DFT results

Within DFT-LDA, rhombohedral BiFeO₃ (R3c, No. 161) (remark: not the ground state) is found to have a density of electronic states g(E) within roughly 0.2 eV on either side of the Fermi level of 0.612 states/eV per atom, a spin polarisation in the vicinity of the Fermi level of -64.68 % and a maximum local spin moment of 2.688 μ_B. When it is measured, the ordered moment is 3.9 μB (for Fe, give or take 0.2, including the spin that spreads onto neighbouring oxygen, at 5 K, by inelastic neutron scattering, on a single crystal).
Within GFN1-xTB (tight binding), rhombohedral Si₆C (R3m, No. 160) (ε_[112̄0] = -1.5%, uniaxial) is found to have a mean atomic volume of 18.9 Å3/atom.
Within SevenNet-0 (machine-learned potential), rock-salt LaAs (Fm3̄m, No. 225) is found to have a mean atomic volume of 29.5 Å3/atom. When it is measured, the volume is 28.72 Å³/atom (diffraction).
Within r2SCAN meta-GGA, tetragonal LiMg₆FeO₈ (P4/mmm, No. 123) is found to have a maximum local spin moment of 4.150 μ_B.
tetragonal RuAg (P4/mmm, No. 123) was studied in GGA-PBEsol, where its wavenumber of the lowest-lying optical phonon at the Brillouin zone centre (negative if imaginary) equals 129.2 cm-1.
GdAg3Br6 (R-3) was studied in PBE+U, where its unit cell dimension a equals 7.274 Å and its lattice parameter c equals 19.73 Å.
hexagonal HfRuC (P6̄2m, No. 189) was studied in GGA-PBE, where its mean atomic volume equals 12.5 Å3/atom.
Within r2SCAN meta-GGA, orthorhombic CsLaZr₂O₆ (Amm2, No. 38) (-3% uniaxial deformation along [010], cell otherwise fixed) is found to have a hole eff. mass (directional harmonic avg.) of 1.357 m₀, an E_strain of 11.54 meV per atom and a uniaxial normal stress (compression negative) of -8.634 GPa.
Within r2SCAN meta-GGA, orthorhombic CaZn₃O₄ (Amm2, No. 38) is found to have a theoretical density of 4.742 g/cm³, an avg. NN distance rNN of 1.997 Å, a unit cell dimension a of 3.367 Å, a lattice parameter b of 6.837 Å and a lattice parameter c of 9.134 Å.
Within PBE+D3(BJ), monoclinic ReWS₄ (Pm, No. 6) (ε_[100] = +3%, uniaxial) is found to have a density of electronic states g(E) within roughly 0.2 eV on either side of the Fermi level of 0.446 states/eV per atom, an E_strain of 6.655 meV per atom and a uniaxial normal stress (compression negative) of 3.979 GPa.
LiNbO3-type MgSiO₃ was studied in MACE-MPA-0 (machine-learned potential), where its isotropic shear modulus μ (Hill approximation) equals 133.8 GPa, its E_Hill equals 332.7 GPa, its elastic modulus C11 equals 447.0 GPa, its elastic modulus C12 equals 151.6 GPa, its elastic modulus C13 equals 99.78 GPa and its elastic modulus C33 equals 367.5 GPa. In the lab, MgSiO3 (perovskite, Pnma) shows a shear modulus of 184.2 GPa (298 K, Voigt-Reuss-Hill average). In the lab, MgSiO3 (phase not stated) shows a Young's modulus of 90 GPa (ceramic).
monoclinic Sn₇ZnS₈ (Cm, No. 8) was studied in HSE06@PBE, where its theoretical direct gap Eg,dir equals 1.248 eV.
trigonal GaAlAsSb (P3m1, No. 156) (biaxially strained by -2% in the (0001) plane) was studied in PET-OMAD-S (machine-learned potential), where its E_strain equals 8.524 meV per atom and its average in-plane normal stress (+ tensile, − compressive) equals -2.796 GPa.
KP2BiSe6 (P21) was studied in PET-OMat-S (machine-learned potential), where its formation energy from the elements equals -0.40 eV atom⁻¹.
tetragonal ordered Al₀.₇₅In₀.₂₅ (I4/mmm, No. 139) (biaxially strained by -2% in the (001) plane) was studied in RPBE, where its density of electronic states g(E) within roughly 0.2 eV on either side of the Fermi level equals 0.446 states/eV per atom.
monoclinic Ta₂NbPC₂ (Pm, No. 6) was studied in r2SCAN meta-GGA (remark: doubtful: it includes the strain energy of another functional's geometry), where its formation energy from the elements equals -0.30 eV atom⁻¹.
Within GGA-PBEsol, Ti5Te2Se2 (C2/m) is found to have a minimum first-shell distance around Te of 2.754 Å and a longest Te bond length in the first coordination shell of 2.904 Å.
Within MACE-MPA-0 (machine-learned potential), SrCaGaTaO6 (I-4) is found to have a mean atomic volume of 12.3 Å3/atom.
α-quartz GeO₂ (P3₂21, No. 154) (biaxially strained by +3% in the (0001) plane) was studied in GGA-PBEsol (remark: without LO-TO splitting), where its ω_max(Γ) equals 908 cm-1. Measurements on unstrained GeO2 (P3121) find a highest zone-centre phonon of 960 cm⁻¹ (Raman).
Within GFN1-xTB (tight binding), trigonal GeC (P3m1, No. 156) is found to have an isotropic shear modulus μ (Hill approximation) of 108.7 GPa, an E_Hill of 265.9 GPa, an elastic modulus C11 of 317.6 GPa, an elastic modulus C12 of 92.07 GPa and an elastic modulus C13 of 67.66 GPa.
Within PBE+D3(BJ), MgSnO2 (P21/m) (at 9 GPa) is found to have a theoretical direct gap Eg,dir of 1.961 eV.
orthorhombic NbMo (Cmmm, No. 65) was studied in GGA-PBE, where its unit cell dimension a equals 3.229 Å, its lattice parameter b equals 4.598 Å, its lattice parameter c equals 4.527 Å, its theoretical density equals 9.331 g/cm³ and its avg. NN distance rNN equals 2.780 Å.
Within GGA-PBEsol, trigonal Li₂ZrF₆ (biaxially strained by -0.5% in the (0001) plane) is found to have a static dielectric constant of 9.6.
Within GGA-PBEsol, orthorhombic RuNbO₄ (Cmmm, No. 65) (ε_[010] = -2.4%, uniaxial) is found to have a density of electronic states g(E) within roughly 0.2 eV on either side of the Fermi level of 0.631 states/eV per atom, an E_strain of 8.139 meV per atom and a uniaxial normal stress (compression negative) of -9.969 GPa.